First-principles data

Crystal & Space group & Case & measured & Functional & Remark & Result \\
\hline
ScAlNb₂O₈ & Cm & neutral Nb vacancy (V_Nb) (5-fold site), 36-atom cell, μi = μi(pure element) & - & HSE06 & - & E_f 18.03 eV \\
rhombohedral germanium(II) telluride & - & - & a = 4.162, c = 10.672 Å (polycrystal, 295 K, XRD) & HSE06 & - & lattice parameter a 4.177 Å; c 11.08 Å \\
Ba₄OBr₆ & P6₃mc & Cs replacing Ba (Cs_Ba) (10-fold site), site fraction 1/16 & - & PBEsol & - & ΔE_sub 4.07 eV \\
MgPt₅P & P4/mmm & Sb replacing P (Sb_P), site fraction 1/4 & - & AM05 & doubtful: it includes the strain energy of another functional's geometry & ΔE_sub 1.83 eV \\
Sr₂Pt₄Ga₃As & C222 & Co replacing Pt (Co_Pt) (site 1 of 3), site fraction 1/12 & - & r2SCAN & - & spin polarization around the Fermi energy -2.31 %; total spin magnetic moment of the cell 1.514 μB; max. atomic spin moment ms 1.641 μB \\
HfRh₂Co & P4/mmm & neutral Co-on-Hf antisite defect (Co_Hf), 32-atom cell, μi = μi(pure element) & - & r2SCAN & - & E_f 3.08 eV \\
Sc₄SnC₂Se & P6̄m2 & (112̄0) facet, 8.5 Å thick film & - & HSE06 & - & calculated smallest valence-to-conduction band gap at the same k-point 0.516 eV \\
Mg5Rh4Pd & P4/mmm & - & - & PBEsol & - & lowest Γ-point phonon frequency excluding acoustic modes (imaginary reported as negative) 69.97 cm-1 \\
V₂IrTe₆ & C2/m & - & - & MACE-MPA-0 (machine-learned potential) & - & isotropic shear modulus μ (Hill approximation) 25.47 GPa; modulus of elasticity (Hill average) 66.65 GPa; VRH Poisson's ratio 0.308; polycrystalline longitudinal sound velocity 3.453 km s⁻¹; polycrystalline shear wave velocity 1.818 km s⁻¹; Debye temperature from elastic constants 205.9 K \\
Hf₃TaNi₂ & Fmm2 & (110) facet, 8.8 Å thick film & - & BEEF-vdW & - & average DOS within approximately ±0.2 eV of the Fermi level 1.048 states/eV per atom \\
La₂Y₂Al₃Ga & P4̄m2 & - & - & r2SCAN & - & calculated bandgap 0.00 eV \\
LaFeSi₃ & I4mm & (100) facet, 8.3 Å thick film & - & r2SCAN+rVV10 & - & calculated bandgap 0.00 eV \\
AuBiOS & Cmme & neutral Bi-on-S antisite defect (Bi_S), 32-atom cell, μi = μi(pure element) & - & PET-MAD-S 1.6 (machine-learned potential) & doubtful: the cell's symmetry or starting geometry may have kept it from a lower structure & E_f 2.47 eV \\
2H delafossite copper(I) gallium oxide & - & Ti replacing Ga (Ti_Ga), site fraction 1/8 & - & PBEsol & doubtful: the moment doesn't fit the electron count, so bands are partly filled on this k-mesh & total spin magnetic moment of the cell 0.723 μB; max. atomic spin moment ms 0.602 μB \\
Sc₂HfZn₆ & P6/mmm & - & - & PET-OMAD-S (machine-learned potential) & without LO-TO splitting & maximum zone-center phonon frequency (no LO-TO splitting) 238 cm-1 \\
Zr₂InAl & I4̄m2 & (100) facet, 6.2 Å thick film & - & HSE06 & - & calculated bandgap 0.00 eV \\